Calculated properties

Formula	Space group	Case	experiment	Functional	Remark	Result
Sn₂Ta	I4/mcm	(101)-oriented surface, 8.6 Å thick	-	HSE06	-	mean density of states in a window of roughly ±0.2 eV centred on EF 0.354 states/eV per atom
Y2PTe	R3m	Zr substituting for Y (3-fold site), 1 in 14	-	PBEsol	-	substitution energy E_sub 0.80 eV
Sr3CaAl8	R3m	Ba substituting for Sr (next to 12 Al, 3 Ca and 1 Sr), 1 in 12	-	SCAN+rVV10	doubtful: it includes the strain energy of another functional's geometry	substitution energy E_sub 0.25 eV
Sn2S3Te	P3m1	neutral S vacancy (site 4 of 6), 48-atom cell, from the pure elements	-	r2SCAN+D3(BJ)	-	ΔEf 2.05 eV
CdSiAsP	I212121	neutral As-on-P antisite, 32-atom cell, from the pure elements	-	SOGGA	doubtful: it includes the strain energy of another functional's geometry	ΔEf 0.16 eV
Al₁₀TiZn₄Zr	P1̄	-	-	LDA	-	mean density of states in a window of roughly ±0.4 eV centred on EF 0.336 states/eV per atom
Y2Ir3Rh	R-3m	Au substituting for Rh, 1 in 4	-	PBEsol	-	substitution energy E_sub 0.45 eV
CNb₂	P3̄m1	C-site Si, on 1 of 9 sublattice sites	-	HSE06	-	substitution energy E_sub 3.40 eV
Al₄Co₅Fe	-	(110)-oriented film, approximately 8 Å thick, with Sn on the outermost Al sites	-	PBEsol	-	mean nearest-neighbor separation 2.406 Å; thickness d from the bottommost to the topmost atom 7.013 Å; separation between a replacement atom and the closest atom in the rest of the thin film 2.493 Å
Pd₅Sc₄Y	P4/mmm	-	-	SOGGA	-	mean density of states in a window of roughly ±0.2 eV centred on EF 0.616 states/eV per atom
Al₃GaSb₄	I4̄2m	-	-	HSE06	-	calculated widest DOS gap near the Fermi level EF 1.472 eV; calculated occupied-unoccupied gap 1.472 eV
C₇GeSi₇Sn	Cm	neutral Sn antisite on the Si site (site 2 of 7), 48-atom cell, chemical potentials of the pure elements	-	PBEsol	doubtful: the cell isn't fully relaxed	ΔEf 2.61 eV
Cu2InSn	Pmmn	(100) surface, 6.1 Å film	-	HSE06	doubtful	mean density of states in a window of roughly ±0.2 eV centred on EF 0.279 states/eV per atom
AuIrTi₄	P4/mmm	-	-	PET-MAD-S 1.6 (machine-learned potential)	-	K0 132 GPa
Sc2SbAsSTe5	-	sheet	-	HSE06	doubtful	valence band maximum below the vacuum level 5.29 eV
Hf₂Si	I4/mcm	Si-site As, on 1 of 8 sublattice sites	-	HSE06	-	mean density of states in a window of roughly ±0.4 eV centred on EF 0.290 states/eV per atom
chalcopyrite ZnSiP2	I-42d	Rh substituting for Si, 1 in 8	-	PBEsol	doubtful: the moment doesn't fit the electron count, so bands are partly filled on this k-mesh	M_tot per cell 0.769 μB; max. atomic spin moment ms 0.227 μB
Ca₂Pd₆Sb	C2/m	(001)-oriented surface, 12.1 Å thick	-	r2SCAN	-	specific surface energy 1.08 J/m^2
Nb₂Se₃	P3m1	2D sheet, 1L	-	optB88-vdW	doubtful	electron work function 5.36 eV
AgNCO	P21/m	Pb substituting for Ag, 1 in 8	-	HISS	-	calculated widest DOS gap near the Fermi level EF 2.085 eV; calculated occupied-unoccupied gap 1.231 eV; M_tot per cell 1 μB; max. atomic spin moment ms 0.205 μB
Pt₆SbZn	P4/mmm	neutral missing Pt atom (next to 8 Pt, 2 Sb and 2 Zn), 32-atom cell, chemical potentials of the pure elements	-	HSE06	doubtful: it includes the strain energy of another functional's geometry	ΔEf 1.10 eV
Tl2MnSiSe4	I-42m	neutral Si vacancy, 32-atom cell	-	r2SCAN	not the ground state	mean outward displacement of first-shell atoms from the defect site 0.232 Å; largest host-atom relaxation distance 0.543 Å
CoO₆RhSr	P312	neutral Sr self-interstitial, supercell size: 27 atoms	-	r2SCAN	doubtful: the average over energy may be far from the value at the Fermi level itself, and can even change the other way	mean density of states in a window of roughly ±0.4 eV centred on EF 0.538 states/eV per atom; near-EF spin polarization -32.55 %
AsGa₃NSb	Cm	neutral missing Ga atom (site 1 of 3), supercell size: 36 atoms	-	HISS	-	mean density of states in a window of roughly ±0.4 eV centred on EF 0.122 states/eV per atom
CaPd₂Sn	Pna2₁	(100)-oriented surface, 3.7 Å thick	-	MACE-MPA-0 (machine-learned potential)	-	specific surface energy 0.87 J/m^2
TiIr2Ga	P4/mmm	neutral Ti-on-Ir antisite, 32-atom cell	-	HSE06	-	mean density of states in a window of roughly ±0.4 eV centred on EF 0.313 states/eV per atom
Ca₂O₄Si	C2/c	(001)-oriented surface, 11.9 Å thick	-	HISS	doubtful: it includes the strain energy of another functional's geometry	specific surface energy 0.76 J/m^2
FeAl	Pm-3m	-	ordered moment 0 μB (for Fe)	WC	-	mean density of states in a window of roughly ±0.4 eV centred on EF 1.135 states/eV per atom; near-EF spin polarization -64.73 %; max. atomic spin moment ms 0.741 μB
Al₈As₁₂Ga₃In	Cm	-	-	r2SCAN	-	harmonic mean of the directional hole effective masses 0.222 m0; formation energy referenced to the Imm2 phases of InAl₂As₃ and GaAl₂As₃ 2.387 meV/atom
HfNi8	I4/mmm	-	-	PET-OMat-S (machine-learned potential)	-	lowest zone-center optical phonon frequency (negative if imaginary) 124.7 cm^-1
Cd₃MgSe₃Te	R3m	-	-	r2SCAN	-	electron effective mass 0.13 m0
tavorite-type FFeLiO₄S	-	S-site Nb, on 1 of 4 sublattice sites	-	r2SCAN	doubtful	M_tot per cell 0.159 μB; max. atomic spin moment ms 3.688 μB